MgCdHg<sub>2</sub>Se<sub>4</sub> [No. 156], (0001) in-plane biaxial strain of -2%
functional: HSE06
calculated E<sub>g</sub>: 0.5 eV

Ru<sub>4</sub>Si<sub>3</sub>Ge<sub>3</sub> [No. 21]
functional: HSE06
calculated E<sub>g</sub>: 0.8 eV

Sr5Ag [P4/mmm]
functional: vdW-DF-cx
calculated E<sub>g</sub>: 0.0 eV

MnF2 [P4/nbm]
functional: B3LYP
calculated E<sub>g</sub>: 5.3 eV
experiment: MnF2 (rutile, P42/mnm): band gap = 9.0 eV

Pb<sub>3</sub>GeSn<sub>2</sub> [No. 156]
functional: GGA-PBEsol
calculated E<sub>g</sub>: 0.0 eV

CaGeCl4 [C2/m], on the lattice of CaSnCl4
functional: HSE06
calculated E<sub>g</sub>: 3.8 eV

TaNbS<sub>4</sub> [No. 164], (0001) in-plane biaxial strain of +2%
functional: HSE06+D3(BJ)
calculated E<sub>g</sub>: 0.0 eV

La<sub>2</sub>CoCuO<sub>6</sub> [No. 148]
functional: r²SCAN
calculated E<sub>g</sub>: 0.0 eV

MnNi7 [Im-3m], on the lattice of MnFe7
functional: PBEsol+DMFT
calculated E<sub>g</sub>: 0.0 eV

tetragonal Al6NiIrCo4 [#99]
functional: r2SCAN+rVV10
remark: doubtful
calculated E<sub>g</sub>: 0.0 eV

TiRuSb<sub>2</sub>O<sub>8</sub> [No. 38]
functional: GGA-PBEsol
calculated E<sub>g</sub>: 0.0 eV

TiMo<sub>3</sub> [No. 225]
functional: vdW-DF
calculated E<sub>g</sub>: 0.0 eV

PbSnTe<sub>2</sub> [No. 2], P-1 ordering
functional: HSE06
calculated E<sub>g</sub>: 0.6 eV

ScPO<sub>4</sub> [No. 180]
functional: evGW@r2SCAN
calculated E<sub>g</sub>: 9.5 eV
experiment: ScPO4 (I41/amd): optical gap = 7.5 eV (powder, exciton peak in VUV luminescence excitation spectrum)

WSiC<sub>2</sub> [No. 160], -0.8% strain applied along the [1-100] axis
functional: r2SCAN+rVV10
calculated E<sub>g</sub>: 0.0 eV

Ir<sub>2</sub>VAl [No. 225]
functional: GGA-PBEsol
calculated E<sub>g</sub>: 0.0 eV